hybrid DFT (HSE06) predicts that TlInF6 in R-3 has a formation energy of -2.25 eV per atom. DFT (r2SCAN) gives GeHgSr$_{2}$ in Fm$\bar{3}$m, no. 225 a median energy of the optical transitions of 0.653 eV. rVV10 predicts that HfSe$_{2}$Te$_{2}$V in Cm, no. 8 has a formation energy of -0.70 eV per atom. vdW-DF-C09 predicts that HgLi$_{2}$S$_{3}$SeSi in Cc, no. 9 has a hole mass (harmonic mean over directions) of 0.870 m_e. vdW-DF2 predicts that Cr3Si-type Nb$_{3}$Si ((111)-plane biaxial strain: -1.2%) has a density of states within about 0.2 eV of the Fermi level of 1.329 states/eV per atom. TASK predicts that TaW2AlC2 in P63/mmc has a density of states within about 0.4 eV of the Fermi level of 0.469 states/eV per atom. DFT (LDA) gives TiPdGe in P-6m2 a volume of 14.6 Å³ per atom. Measurements on TiPdGe (P-62m) find a volume of 15.52 Å³/atom (293 K, diffraction). DFT (r2SCAN) gives AgIn2BiSe2 in I-4m2 an elastic constant C44 of 17.76 GPa, a Poisson's ratio (Hill average) of 0.357, a longitudinal speed of sound in a polycrystal of 3.184 km/s, a transverse speed of sound in a polycrystal of 1.502 km/s and an elastic Debye temperature of 159.4 K. DFT (r2SCAN) predicts that SrAgSb in P-6m2 (remark: doubtful: the gap is so narrow that the bands may be crossed or inverted) has a calculated smallest direct gap of 0.485 eV. v2-sregTM gives Mn5Rh in Amm2 a density of states within about 0.2 eV of the Fermi level of 1.232 states/eV per atom. r²SCAN+SOC gives A15 Cr3Rh in Pm-3n (-0.5% biaxial strain in the (001) plane) a calculated band gap of 0.00 eV. Measurements on unstrained Cr3Rh (A15, Pm-3n) find a band gap of 0 eV (a metal, no gap). DFT-PBEsol gives Mg$_{3}$Nb$_{6}$O$_{11}$ in P$\bar{3}$m1, no. 164 ((0001)-plane biaxial strain: -2.25%) (remark: doubtful: the gap is so narrow that the bands may be crossed or inverted) a calculated band gap of 0.14 eV.